First-principles data

PBEsol gives a neutral silicon vacancy defect (Vac_Si) (site 3 of 5) in Si₅C₃ (space group Pm, no. 6) (32-atom cell) a largest displacement magnitude among host-lattice atoms of 0.466 angstrom. rev-vdW-DF2 gives a neutral selenium vacancy defect (Vac_Se) in ZrSnS₃Se (space group P3m1, no. 156) (24-atom cell) (remark: doubtful: the moment doesn't fit the electron count, so bands are partly filled on this k-mesh) a calculated maximum gap around the Fermi energy of 0.632 eV and a calculated gap between the highest occupied and lowest unoccupied levels of 0.000 eV. r²SCAN gives GaB₃As₄ (space group P4̄3m, no. 215) an average electron effective mass of 0.26 m_0. vdW-DF-cx predicts that a neutral sulfur vacancy defect (Vac_S) (site 4 of 4) in CsSb₂S₄ (space group P1̄, no. 2) (28-atom cell, from the pure elements) (remark: doubtful: it includes the strain energy of another functional's geometry) has an E_form of 1.5 eV. PBE predicts that a neutral cobalt vacancy defect (Va_Co) in V₂CoNiSi₂ (space group P4̄m2, no. 115) (24-atom cell) has an average outward displacement of the defect's nearest neighbors of -0.137 angstrom and a largest displacement magnitude among host-lattice atoms of 0.287 angstrom. PBEsol gives the (100) face of ordered In₀.₄Al₀.₆As (space group Imm2, no. 44) (4.1 Å film) a calculated bandgap of 1.7 eV. SevenNet-l3i5+D3(BJ) (machine-learned potential) predicts that the (100) face of zirconia (space group P4₂/nmc, no. 137) (5.4 Å film) has a surface energy of 1.9 J m-2. In experiments on ZrO2 (tetragonal, P42/nmc), the mean surface energy is 0.9 J/m² (nanostructure, surface enthalpy, nanocrystalline samples, area from XRD crystallite size, oxide melt solution calorimetry). HSE06 predicts that Si substituting for Al (site 8 of 8) in Al8Se7S (space group Cm) (1 in 16) has a calculated maximum gap around the Fermi energy of 1.655 eV and a calculated gap between the highest occupied and lowest unoccupied levels of 0.000 eV. SevenNet-0 (machine-learned potential) predicts that zinc metastannate (space group C2/m, no. 12) has a bulk modulus B of 115 GPa. PBE+D2 gives InGaS₃ (space group R3c, no. 161) (remark: doubtful: it includes the strain energy of another functional's geometry) an enthalpy of formation of -0.5 eV per atom. RPBE predicts that a sheet of chromium(III) chloride has a largest local spin magnetic moment μ_spin of 2.913 Bohr magnetons. r²SCAN predicts that the (100) face of cobalt monophosphide (space group Pnma, no. 62) (10.0 Å film) has an avg. NN distance r_NN of 2.172 angstrom, a geometric slab thickness excluding atomic radii of 9.320 angstrom and a shortest interatomic distance d_min of 2.132 angstrom. LDA predicts that the (110) surface of TiVGe2Si2 (space group F222) (8.2 Å film) (remark: doubtful: it includes the strain energy of another functional's geometry) has a surface energy of 2.3 J m-2. PBEsol predicts that ordered Ga₀.₅Al₀.₅P₀.₅Sb₀.₅ (space group R3m, no. 160) (under -2.25% of biaxial strain in the (0001) plane (on the ordered crystal's own axes)) has an average DOS within approximately ±0.4 eV of the Fermi level of 0.071 states/eV per atom. LAK predicts that the (11-20) surface of Al2AsBi (space group P3m1) (10.7 Å film) has a calculated bandgap of 1.1 eV. revPBE predicts that BaNCSI (space group P2₁/m, no. 11) has an average electron effective mass of 1.18 m_0. PBE predicts that the (110) surface of Zr2PdZn (space group P4/mmm) (7.1 Å film) has a vacuum work function of 4.0 eV. PBE gives a neutral oxygen vacancy defect (Vac_O) (4-fold site) in ordered Hf₀.₅Zr₀.₂₅Ti₀.₂₅O₂ (space group P4̄2m, no. 111) (24-atom cell, from the pure elements) (remark: doubtful: it includes the strain energy of another functional's geometry) an E_form of 5.5 eV. r²SCAN predicts that TiSiGe (space group F222, no. 22) (remark: doubtful: it includes the strain energy of another functional's geometry) has an enthalpy of formation of -0.4 eV per atom. AM05 predicts that cesium hexafluorosilicate (space group Fm3̄m, no. 225) (remark: doubtful: it includes the strain energy of another functional's geometry) has an enthalpy of formation of -3.1 eV per atom. In the lab, Cs2SiF6 (Fm-3m) shows a formation enthalpy of -2801 kJ/mol (298 K). PBE+D3(BJ) predicts that a sheet of ordered Cd₀.₅Zn₀.₅Cl₂ (space group P2/m, no. 10) (3 layers) has an ionization energy of 7.8 eV. LDA gives a neutral palladium vacancy defect (Vac_Pd) in FePdSi₄ (space group R3̄m, no. 166) (24-atom cell) an average DOS within approximately ±0.4 eV of the Fermi level of 0.428 states/eV per atom. r²SCAN predicts that a sheet of WSSe (space group P3̄m1, no. 164) (1 layer) has a calculated bandgap of 1.9 eV. In the lab, WSSe (P3m1) shows an optical gap of 1.84 eV (film, 1 layer, photoluminescence band centre). LDA predicts that the (100) surface of Fe3PtNi2 (space group Cmmm) (7.3 Å film) has an average DOS within approximately ±0.2 eV of the Fermi level of 1.116 states/eV per atom, a spin polarisation of the electronic states near the Fermi level of -68.39 % and a largest local spin magnetic moment μ_spin of 3.075 Bohr magnetons.